First-principles data

We ran PET-OMAD-S+D3(BJ) (machine-learned potential) on rhombohedral InSbSe2Te in R3m, #160 and found that its average volume per atom is 25.6 Å³ per atom.
We ran PBEsol on rhombohedral Cu2Co3Ni3 in R-3m, #166 (5 GPa) and found that its magnetization M is 0.83 μB/atom.
We ran PBE+U on rhombohedral Li3Ni3OF7 in R3m, #160 and found that its average volume per atom is 10.8 Å³ per atom.
We ran PET-OMat-S (machine-learned potential) on Pb2SnTiS6 in Amm2 and found that its lowest q = 0 optical phonon frequency ν_opt (minus sign if imaginary) is -73.45 1/cm.
When MgHfO3 in I4/mcm is calculated with HSE06, the calculated minimum direct band gap is 3.577 eV.
We ran PET-OMAD-S+D3(BJ) (machine-learned potential) on tetragonal Cu2InGaSe4 in I-4, #82 ((110) in-plane biaxial strain of +1.5%, no out-of-plane cell relaxation) and found that its E_strain is 4.805 meV/atom and its average in-plane stress (tensile positive) is 2.235 GPa.
When BaPbSn2O6 in P4/mmm is calculated with PBEsol, the cell parameter a is 4.096 Å, the c is 8.184 Å, the density is 8.197 g cm⁻³, the mean nearest-neighbour distance is 2.211 Å, the shortest Pb–neighbor distance in the first coordination shell is 2.880 Å and the longest Pb bond length in the first coordination shell is 2.897 Å.
We ran PBEsol on tetragonal CoNi4Si10 in I4/mmm, #139 (uniaxially strained by -3% along [100]) and found that its average DOS within approximately ±0.4 eV of the Fermi level is 0.234 states/eV per atom, its E_strain is 5.794 meV/atom and its uniaxial stress (+ tensile, − compressive) is -5.045 GPa.
When hexagonal AlBNP in P-6m2, #187 is calculated with PBE+D3, the calculated electronic band gap is 0.38 eV.
We ran PET-OMat-S (machine-learned potential) on trigonal WCrN2 in P3m1, #156 and found that its ΔHf is -0.43 eV per atom.
When CrPdGe in Pnma is calculated with PBE, the ΔHf is -0.16 eV per atom.
When tetragonal Pt2TlZn in P4/mmm, #123 is calculated with PET-OMat-S (machine-learned potential) (remark: without LO-TO splitting), the ω_max(Γ) is 193 1/cm.
We ran LDA on tetragonal MoFeCo3Cu3 in P-4m2, #115 (remark: doubtful: it includes the strain energy of another functional's geometry) and found that its ΔHf is 0.15 eV per atom.
We ran WC on Hg2TeS in R-3m (on the lattice of Pb2TeS) and found that its calculated electronic band gap is 0.00 eV.
When tetragonal Ti3NbN4 in P4/mmm, #123 is calculated with revPBE, the ΔHf is -1.64 eV per atom.
We ran rev-vdW-DF2 on trigonal ScGe2SbTe5 in P3m1, #156 and found that its hole effective mass (harmonic mean over directions) is 0.129 mₑ.
We ran MACE-MPA-0 (machine-learned potential) on orthorhombic Fe4GaAlB4 in Cmmm, #65 and found that its bulk elastic modulus is 199 GPa.
When trigonal SnPtS4 in P-3m1, #164 is calculated with LDA, the me* is 0.39 mₑ.
When Ca3BeF8 in Cmmm is calculated with AM05 (remark: doubtful; without LO-TO splitting), the ω_max(Γ) is 472 1/cm.
When ZnTe in F-43m is calculated with WC, the average volume per atom is 27.8 Å³ per atom. Experimentally, it has a volume of 28.08 Å³/atom (diffraction).
When tetragonal ordered CdS0.5Se0.5 in P4/mmm, #123 (6 GPa) is calculated with LDA, the cell parameter a is 3.785 Å, the c is 5.363 Å, the density is 7.257 g cm⁻³, the mean nearest-neighbour distance is 2.677 Å, the shortest Cd–neighbor distance in the first coordination shell is 2.677 Å and the longest Cd bond length in the first coordination shell is 2.682 Å.
When orthorhombic ordered Ge0.625Sn0.375 in Amm2, #38 (5 GPa) is calculated with SevenNet-l3i5 (machine-learned potential), the average volume per atom is 25.8 Å³ per atom.
We ran LAK on cubic Ba2YNbO6 in Fm-3m, #225 (+1% isotropic strain within the (111) plane) and found that its E_strain is 2.365 meV/atom and its average in-plane stress (tensile positive) is 2.539 GPa.
We ran PBE on orthorhombic P2TeO8 in Pnnm, #58 (+3% isotropic strain within the (001) plane) and found that its E_strain is 5.641 meV/atom and its average in-plane stress (tensile positive) is 2.722 GPa.
We ran PET-OMat-S (machine-learned potential) on rhombohedral Fe2PBr in R-3m, #166 and found that its ΔHf is -0.14 eV per atom.
We ran r²SCAN on MgZn6O7 in C2/m (remark: doubtful) and found that its hole effective mass (harmonic mean over directions) is 0.889 mₑ.
We ran PBEsol on tetragonal BeSeO4 in I-4, #82 (fixed BeSO4 cell) (remark: doubtful) and found that its ⟨dNN⟩ (Se site, 4-fold coordination) is 1.658 Å.
When tetragonal ScAlO3 in I4/mcm, #140 (12 GPa) is calculated with PBE+rVV10L, the calculated electronic band gap is 2.71 eV.
We ran PBEsol on w-BN in P63mc, #186 and found that its shear modulus (VRH average) is 389.3 GPa, its isotropic Young's modulus in the Voigt–Reuss–Hill (VRH) scheme is 873.2 GPa, its single-crystal elastic constant C11 is 949.1 GPa, its single-crystal elastic constant C12 is 138.8 GPa and its single-crystal elastic constant C13 is 59.76 GPa. In the lab, BN (cubic, F-43m) shows a shear modulus of 405 GPa (polycrystal, 298 K). In the lab, BN (hexagonal, P63/mmc) shows a Young's modulus of 33.78 GPa (ceramic, 298 K, hot-pressed, perpendicular to pressing).
When hexagonal H4AsF in P63mc, #186 is calculated with HSE06@PBE, the calculated minimum direct band gap is 5.962 eV.
When orthorhombic NaMnZrO4 in Imma, #74 is calculated with PBE+U, the largest local spin magnetic moment μ_spin is 3.880 μ_B.
When B2 IrAl (6 GPa) is calculated with vdW-DF-C09 (remark: doubtful), the average DOS within approximately ±0.2 eV of the Fermi level is 0.262 states/eV per atom and the avg. Fermi velocity vF is 4.653 10⁵ m/s.